Calculated properties

Compound & Symmetry & System & experiment & Functional & Volume per atom [Å^3/atom] \\
\hline
TaRu2Ti & Fm-3m, #225 & - & - & DFT-LDA & 14 \\
rhombohedral KNbO3 & R3m, #160 & - & KNbO3 (P4mm): volume 12.98 Å³/atom (diffraction) & DFT (PBEsol) & 13 \\
In & I4/mmm & -2% uniaxial strain along [001] & unstrained In (I4/mmm): volume 25.49 Å³/atom (diffraction) & BLYP & 32 \\
SrMg2O3 & Immm, #71 & - & - & DFT (r2SCAN) & 12 \\
CdHg2Zn2Se5 & R3m, #160 & - & - & DFT (r2SCAN) & 27 \\
Al4PAs3 & Pmm2 & -3% uniaxial strain along [001] & - & DFT (r2SCAN) & 22 \\
SnPbSeTe & C2, #5 & - & - & PET-OMat-S (machine-learned potential) & 32 \\
Mg4LaY & F-43m, #216 & - & - & DFT (r2SCAN) & 27 \\